Q: What does DFT-HSE06 give for B2Al2P3Sb (Cm)?
A: The bulk modulus is 106 GPa.

Task: estimate the DFT-PBEsol result for NbMnO3 (R-3c) (no spin).
Answer: calculated band gap 0.00 eV

In experiments on SiO2 (C2/c), the volume is 11.38 Å³/atom (diffraction).
Q: What does BKS (force field) give for coesite (SiO2) (C2/c)?
A: The volume is 11.6 Å³/atom.

Q: What does MACE-MPA-0 (machine-learned potential) give for CuCo2La4 (R-3m)?
A: The lowest optical phonon at the zone centre (negative if imaginary) is 28.88 cm⁻¹.

Q: What does DFT-HSE06 give for MnP-type IrSi (+3% uniaxial strain along [010])?
A: The density of states within about 0.2 eV of the Fermi level is 0.347 states/eV per atom.

Q: What does LAK give for Ga3Y (Pm-3m) (-3% biaxial strain in the (001) plane, other dimensions held)?
A: The density of states within about 0.2 eV of the Fermi level is 0.387 states/eV per atom.

Q: What does MACE-MPA-0 (machine-learned potential) give for Pb2Ni2LaCa (P-3m1)?
A: The shear modulus (Hill average) is 25.27 GPa, the Young's modulus (Hill average) is 66.74 GPa, the elastic constant C11 is 115.0 GPa, the elastic constant C12 is 77.13 GPa, the elastic constant C13 is 39.44 GPa and the elastic constant C33 is 64.39 GPa.

When NbLiO3 (R3c) is measured, the volume is 10.62 Å³/atom (300 K, diffraction).
Q: What does mBEEF give for NbLiO3 (R3m)?
A: The volume is 12.5 Å³/atom.

Q: What does DFT-r2SCAN give for MoNb2O8 (Cmm2) (+3% biaxial strain in the (001) plane)?
A: The volume is 14.7 Å³/atom.

Experimentally, unstrained In2Au (Fm-3m) has a volume of 22.91 Å³/atom (diffraction).
Q: What does DFT-r2SCAN give for In2Au (Pnma) (-0.8% biaxial strain in the (100) plane)?
A: The volume is 22.4 Å³/atom.

Task: estimate the GW (G0W0@r²SCAN) result for Zn4Cd2S5Te (P3) (on the lattice of Mg2Zn4S5Te).
Answer: calculated smallest direct gap 2.974 eV

Q: What does DFT-HSE06 give for Al2GaAs3 (P3m1)?
A: The mean electron mass is 0.33 m_e.

Q: What does r²SCAN+rVV10 give for ordered Si0.375Ge0.625 (R3m) (+3% biaxial strain in the (0001) plane, other dimensions held)?
A: The calculated smallest direct gap is 0.300 eV.

Q: What does DFT-PBEsol give for CdMnSc2C (P4/mmm) (on the lattice of Sc2MnAuC)?
A: The net moment is 0.00 μB/atom.

Task: estimate the evGW0@r²SCAN result for ZrTeSe4 (C2/m) (+3% biaxial strain in the (100) plane, other dimensions held).
Answer: calculated smallest direct gap 1.038 eV

Task: estimate the GAM result for MoVPt2Se8 (P2/m).
Answer: net moment 0.26 μB/atom

Q: What does DFT (LDA) give for Sn4FeAl2O (P-3m1)?
A: The net moment is 0.22 μB/atom.

As measured, unstrained CaSnO3 (R-3) has a volume of 13.29 Å³/atom (diffraction).
Task: estimate the DFT-HSE06 result for CaSnO3 (R-3) (-4.5% biaxial strain in the (0001) plane).
Answer: volume 12.7 Å³/atom

Q: What does optB88-vdW give for MgGaInO4 (R3m) (+1.6% biaxial strain in the (0001) plane, other dimensions held) (remark: doubtful)?
A: The hole mass (harmonic mean over directions) is 3.047 m_e.

Task: estimate the DFT-PBEsol result for ordered Ba0.5Sr0.5GeSe2 (P2/m) (remark: without LO-TO splitting).
Answer: top optical phonon 162 cm-1

Q: What does DFT-r2SCAN give for La4Y3AlO12 (P-1)?
A: The longest distance from Al to its first shell of neighbours is 2.028 Å.

Q: What does DFT-r2SCAN give for BaCaMnO4 (Fmm2)?
A: The volume is 13.2 Å³/atom.

Q: What does DFT-r2SCAN give for orthorhombic Ta3N5 (+4.5% shear strain between [001] and [010])?
A: The mean electron mass is 0.47 m_e.

Q: What does MEAM (force field) give for Co3Fe4Mn (Pmm2) (remark: without LO-TO splitting)?
A: The top optical phonon is 347 cm-1.

Q: What does DFT-r2SCAN give for Zr3Ge4 (Cmcm) (+1% biaxial strain in the (100) plane)?
A: The lattice constant a is 3.743 Å, the lattice constant b is 10.16 Å, the lattice constant c is 14.00 Å, the density is 7.037 g/cm³, the mean distance to the nearest neighbour is 2.724 Å and the shortest distance from Ge to its first shell of neighbours is 2.662 Å.

Task: estimate the MACE-MPA-0 (machine-learned potential) result for InBP2 (P-4m2) (remark: without LO-TO splitting).
Answer: top optical phonon 460 cm-1

Task: estimate the EAM (force field) result for TiWMoCo (Imm2) (+1% uniaxial strain along [010], other dimensions held).
Answer: energy relative to the unstrained cell 1.480 meV/atom and uniaxial stress, positive in tension 3.079 GPa

Q: What does TM give for RhTa (P4/mmm)?
A: The volume is 15.6 Å³/atom.

Q: What does MACE-MPA-0 (machine-learned potential) give for Mo4W3 (Fmm2) (remark: without LO-TO splitting)?
A: The top optical phonon is 234 cm-1.

Task: estimate the MACE-MPA-0 (machine-learned potential) result for Ce3Te4 (I-43d).
Answer: volume 30.9 Å³/atom

Task: estimate the vdW-DF-cx result for In4Fe3Mn2 (P-3m1) (at 12 GPa).
Answer: density of states within about 0.2 eV of the Fermi level 0.628 states/eV per atom, spin polarisation near the Fermi level -22.45 % and largest spin moment on one atom 2.949 μB

Task: estimate the HLE16 result for orthorhombic AlKO2 (+0.8% biaxial strain in the (001) plane).
Answer: mean electron mass 0.53 m_e